cubic lead fluoride by optB86b-vdW => longitudinal wave velocity vl 3.64 km/s, transverse acoustic velocity 1.71 km/s, θ_Debye 221 K [observed: longitudinal speed of sound = 3.43 km/s (fluorite, polycrystal), transverse speed of sound = 1.717 km/s (fluorite, 300 K, Hill average of single-crystal elastic constants, ultrasonic pulse), Debye temperature = 230 K (fluorite, low-temperature limit)]
BaMn2P2 in I4/mmm by PBE+D3 => longitudinal wave velocity vl 5.33 km/s, transverse acoustic velocity 3.02 km/s, θ_Debye 377 K [observed: Debye temperature = 348 K (ThCr2Si2-type tetragonal, single crystal, calorimetric, low-temperature heat capacity)]
rock-salt titanium nitride in Fm3̄m by DFT-PBEsol => longitudinal wave velocity vl 10.2 km/s, transverse acoustic velocity 6.05 km/s, θ_Debye 945 K [observed: longitudinal speed of sound = 9.4 km/s (Brillouin scattering), transverse speed of sound = 5.72 km/s (Brillouin scattering), Debye temperature = 636 K (B1, calorimetric, computed per mole of metal atoms, not per mole of all atoms, low-temperature specific heat)]
TaPbSe₂ in P6̄m2 by DFT-r2SCAN => longitudinal wave velocity vl 3.25 km/s, transverse acoustic velocity 1.61 km/s, θ_Debye 167 K [observed: Debye temperature = 145 K (single crystal, calorimetric, low-temperature heat capacity)]
kagome Sn₂Fe₃ by rVV10 => longitudinal wave velocity vl 4.70 km/s, transverse acoustic velocity 2.64 km/s, θ_Debye 343 K
rock-salt niobium carbide in Fm3̄m by DFT-PBEsol => longitudinal wave velocity vl 8.79 km/s, transverse acoustic velocity 5.24 km/s, θ_Debye 771 K [observed: Debye temperature = 637 K (NaCl type, 298 K, diffraction, X-ray Debye-Waller factors)]
AuYGe in P6₃mc by DFT-r2SCAN => longitudinal wave velocity vl 4.18 km/s, transverse acoustic velocity 2.28 km/s, θ_Debye 273 K [observed: Debye temperature = 289 K (calorimetric, T^3 term of the low-temperature specific heat)]
γ-silicon nitride by BEEF-vdW => longitudinal wave velocity vl 12.6 km/s, transverse acoustic velocity 7.98 km/s, θ_Debye 1272 K [observed: longitudinal speed of sound = 12.55 km/s (cubic spinel (gamma), ceramic, Brillouin scattering), transverse speed of sound = 7.84 km/s (cubic spinel (gamma), ceramic, Brillouin scattering); Si3N4 (amorphous): Debye temperature = 985 K]